We ran DFT-PBEsol on Fe2As (P-62m) and found that its calculated band gap is 0.00 eV. As measured, Fe2As (P4/nmm) has a band gap of 0 eV (metallic, no gap).
We ran DFT-PBEsol on a (110) film of SiO2 (about 12 Å thick, with S for the outermost O) and found that its calculated band gap is 0.00 eV.
When the (10-10) surface of indium(III) nitride (12.3 Å thick) is calculated with DFT-r2SCAN, the calculated band gap is 0.36 eV. In the lab, bulk InN (P63mc) shows a band gap of 0.7 eV (photoluminescence).
When Rb4PdPtC4 (C2/m, #12) is calculated with AM05, the calculated band gap is 1.35 eV.
When Ga4TeSeS2 (P3m1, #156) is calculated with PBE0, the calculated band gap is 1.53 eV.
When HfZrGe2O8 (I-4) is calculated with DFT (LDA), the calculated band gap is 3.79 eV.
We ran rSCAN on InVC2 (R3m, #160) and found that its calculated band gap is 0.70 eV.
We ran PBE0@PBE on the (100) surface of tetragonal hafnia (8.9 Å thick) and found that its calculated band gap is 5.62 eV. Experimentally, bulk HfO2 (phase not stated) has a band gap of 5.5 eV (approximate).
We ran HSE06@PBE on the (11-20) surface of Li2NbBiO6 (R-3, #148) (10.4 Å thick) and found that its calculated band gap is 2.40 eV.
We ran vdW-DF on the (100) surface of MgCd4Se2Te3 (I-4m2, #119) (4.5 Å thick) and found that its calculated band gap is 2.08 eV.
When the (10-10) surface of aluminum nitride (10.8 Å thick) is calculated with RPBE, the calculated band gap is 2.67 eV. When bulk AlN (wurtzite, P63mc) is measured, the band gap is 6.3 eV (298 K).
We ran PBEsol+D3(BJ) on the (101) surface of bismuth oxytelluride (I4/mmm, #139) (11.4 Å thick) and found that its calculated band gap is 0.61 eV.
We ran DFT-PBE on the (010) surface of W2SiGe3 (Amm2, #38) (4.7 Å thick) and found that its calculated band gap is 0.00 eV.
We ran rSCAN on wurtzite boron phosphide and found that its calculated band gap is 1.17 eV. When BP (zinc blende, F-43m) is measured, the band gap is 2.0 eV.
We ran DFT-PBE on Zr5SiSb3 (P63/mcm, #193) and found that its calculated band gap is 0.00 eV.
We ran DFT-PBEsol on a (100) film of Ti2WSi6 (about 8 Å thick ({001} on the underlying tetragonal axes)) and found that its calculated band gap is 0.00 eV.